{"compound": "MgZnO2", "space_group": "P3m1", "method": "HSE06@PBE", "calculated widest DOS gap near the Fermi level EF [eV]": 3.588, "calculated E_gap (HOMO-LUMO) [eV]": 3.588, "experiment": "Mg0.5Zn0.5O (alloy): band gap 4.5 eV (film)"}
{"compound": "WMoS2Se2", "space_group": "Pm", "system": "atomically thin sheet, 1 layer", "method": "DFT-LDA", "remark": "doubtful", "valence band maximum below the vacuum level [eV]": 6.13}
{"compound": "YNi2Si2", "space_group": "I4/mmm", "method": "GGA-PBEsol", "average DOS within approximately ±0.4 eV of the Fermi level [states/eV per atom]": 0.596}
{"compound": "TiMoCoAl5", "space_group": "P4/mmm", "method": "r2SCAN+rVV10", "average DOS within approximately ±0.4 eV of the Fermi level [states/eV per atom]": 0.652}
{"compound": "rock-salt LaSb", "method": "r²SCAN", "average DOS within approximately ±0.4 eV of the Fermi level [states/eV per atom]": 0.106}
{"compound": "Na6ZnGe2 (010)", "space_group": "C2/m", "system": "7.8 Å film", "method": "GGA-PBEsol", "γ_surf [J/m^2]": 0.47}
{"compound": "B3 ZnO (110)", "system": "4.9 Å film", "method": "GGA-PBE", "EA [eV]": 4.39, "experiment": "ZnO (P63mc): electron affinity 4.35 eV (approximate)"}
{"compound": "TlBiTe2", "system": "(11-20)-oriented film, about 11 Å thick, with Sc for the outermost Bi", "method": "GGA-PBE", "valence band maximum below the vacuum level [eV]": 4.43}
{"compound": "rhombohedral GeSe", "method": "rev-vdW-DF2", "mean atomic volume [Å³/atom]": 23.2, "experiment": "GeSe (Pnma): volume 22.91 Å³/atom (diffraction)"}
{"compound": "Co2PtPd", "space_group": "Pmmm", "method": "EAM (force field)", "wavenumber of the lowest-lying optical phonon at the Brillouin zone centre (negative if imaginary) [cm⁻¹]": 87.42}
{"compound": "B-type Y2O3", "system": "P_O center (site 5 of 5), 1 in 18", "method": "GGA-PBE", "unit-cell edge length a [angstrom]": 13.91, "unit cell dimension b [angstrom]": 3.590, "unit-cell parameter c [angstrom]": 8.820, "⟨d⟩ from the doped site to its 6 NNs [angstrom]": 2.732, "lattice volume change on a per-atom basis [%]": 3.226}
{"compound": "Mg3Lu (111)", "space_group": "Pm-3m", "system": "13.0 Å film", "method": "GGA-PBE", "calculated Eg [eV]": 0.00}
{"compound": "B2 TiRu (110)", "system": "13.1 Å film", "method": "GGA-PBE", "γ_surf [J/m^2]": 2.52}
{"compound": "AlBN2", "space_group": "P-4m2", "system": "Vac_Al (q = 0) center, under -1.2% of biaxial strain in the (001) plane, 64-atom cell", "method": "DFT-LDA", "average outward breathing displacement of the defect's nearest neighbours [angstrom]": 0.013, "largest displacement magnitude among host-lattice atoms [angstrom]": 0.161}
{"compound": "alpha-MoO3", "system": "atomically thin sheet, 1 layer", "method": "rev-vdW-DF2", "EA [eV]": 7.02, "experiment": "MoO3 (Pnma): electron affinity 6.4 eV"}
{"compound": "zinc-blende BeSe", "space_group": "F-43m", "method": "PBEsol+D3", "orientationally averaged effective hole mass (harmonic average) [m_0]": 0.340}